First-principles data

Task: estimate the DFT (PBE) result for the (100) surface plane of GePdPtSi (space group #31) (5.3 Å film) (remark: doubtful: it includes the strain energy of another functional's geometry).
Answer: surface energy per unit area 1.37 J/m^2

Q: What does PBE+D3(BJ) give for MoO<sub>2</sub>S<sub>6</sub>W<sub>3</sub> (space group #8)?
A: The CBM effective mass is 0.90 m₀.

Task: estimate the DFT (PBE) result for ScTa<sub>2</sub>V (space group #25).
Answer: near-Fermi-level density of states (DOS, window half-width ≈ 0.4 eV) 1.258 states/eV per atom

Task: estimate the SevenNet-l3i5 (machine-learned potential) result for the Pd<sub>Fe</sub><sup>0</sup> defect in L10 FePd (space group #123) (under +1.2% of biaxial strain in the (001) plane, 32-atom cell, Fe-rich).
Answer: ΔE<sub>f</sub> 0.48 eV

Q: What does GFN1-xTB (tight binding) give for CSi<sub>7</sub> (space group #215)?
A: The near-Fermi-level density of states (DOS, window half-width ≈ 0.4 eV) is 0.299 states/eV per atom, the highest Γ-point phonon frequency of the simulation cell is 466.2 1/cm and the alloy formation energy referenced to the Fd-3m phases of carbon and silicon is 172.4 meV/atom.

Q: What does DFT-LDA give for AsGa<sub>6</sub>N<sub>2</sub>P<sub>3</sub> (space group #1)?
A: The formation energy from the elements is -0.47 eV/atom.

Task: estimate the PBE+D3(BJ) result for BiSbSe<sub>2</sub>Te (space group #12).
Answer: lattice constant a 19.36 angstrom, length of lattice vector b 4.167 angstrom, c 7.235 angstrom, crystal density 7.067 g/cc, average nearest-neighbor distance ⟨d<sub>NN</sub>⟩ 2.887 angstrom and lattice parameter β (conventional cell) 97.07 deg

Q: What does hybrid DFT (HSE06) give for zinc-blende SZn?
A: The calculated bandgap energy is 3.24 eV.
In the lab, it shows a band gap of 3.85 eV (zincblende, 19 K, measured value quoted from literature).

Q: What does PBE0@PBE give for the (11-20) surface plane of MgN<sub>2</sub>Si (space group #156) (4.7 Å film)?
A: The calculated direct band gap is 3.538 eV.
Experiment gives MgN2Si (Pna21) a smallest direct gap of 6.35 eV (film, optical transmittance).

Task: estimate the DFT (PBEsol) result for the (11-20) surface plane of N<sub>2</sub>SiZn (space group #160) (4.6 Å film).
Answer: EA 4.56 eV

Q: What does DFT (PBEsol) give for CdSSeZn (space group #26)?
A: The volume per atom is 23.4 Å3/atom.

Q: What does DFT (PBEsol) give for the Pd<sub>Ni</sub> defect (site 2 of 5) in Ni<sub>5</sub>Pt<sub>3</sub>Si<sub>8</sub> (space group #6) (10% Pd)?
A: The near-Fermi-level density of states (DOS, window half-width ≈ 0.4 eV) is 0.300 states/eV per atom.

Q: What does DFT (PBE) give for the (100) surface plane of t-HfO<sub>2</sub> (10.8 Å film)?
A: The surface energy per unit area is 0.92 J/m^2.

Task: estimate the DFT (PBE) result for the (010) surface plane of NiPtSi<sub>2</sub> (space group #31) (16.2 Å film).
Answer: E<sub>vac</sub> − E<sub>F</sub> 4.87 eV

Q: What does DFT (PBE) give for a 2D sheet of Bi<sub>3</sub>SbTe<sub>6</sub>?
A: The ionization potential is 5.18 eV.

Task: estimate the DFT-LDA result for Si substituting for P (next to 4 Al) in InAlPSb (space group P-4m2) (1 in 8) (remark: doubtful: it includes the strain energy of another functional's geometry).
Answer: ΔE<sub>sub</sub> 1.64 eV

Task: estimate the TPSS result for the (100) surface plane of rutile GeO<sub>2</sub> (space group #136) (11.0 Å film) (remark: doubtful: it includes the strain energy of another functional's geometry).
Answer: surface energy per unit area 0.92 J/m^2

Q: What does PET-OMat-S (machine-learned potential) give for zinc-blende BiTl?
A: The volume per atom is 43.1 Å3/atom.

Q: What does PET-OMat-S+D3(BJ) (machine-learned potential) give for AlGaInSb<sub>3</sub> (space group #6)?
A: The volume per atom is 30.9 Å3/atom.

Task: estimate the LAK result for hexagonal Co<sub>2</sub>P.
Answer: calculated bandgap energy 0.00 eV

Q: What does DFT (PBE) give for the (010) surface of Cd4SSeTe2 (space group Cm, No. 8) (4.4 Å thick layer) (remark: doubtful: it includes the strain energy of another functional's geometry)?
A: The surface energy per unit area is 0.16 J/m^2.

Q: What does PBE+D3(BJ) give for 6H-CdI<sub>2</sub> (space group #164)?
A: The volume per atom is 35.5 Å3/atom.
As measured, CdI2 (P3m1) has a volume of 35.47 Å³/atom (diffraction).

Q: What does MACE-MPA-0 (machine-learned potential) give for Ir<sub>2</sub>Ti<sub>3</sub>W<sub>3</sub> (space group #25)?
A: The G<sub>VRH</sub> is 100.5 GPa, the Hill Young's modulus E<sub>H</sub> is 269.4 GPa and the VRH Poisson's ratio is 0.340.

Task: estimate the DFT (r2SCAN) result for the V<sub>Sc</sub><sup>0</sup> defect (site 2 of 3) in AlGaN<sub>5</sub>Sc<sub>3</sub> (space group #8) (30-atom cell, from the pure elements).
Answer: ΔE<sub>f</sub> 9.72 eV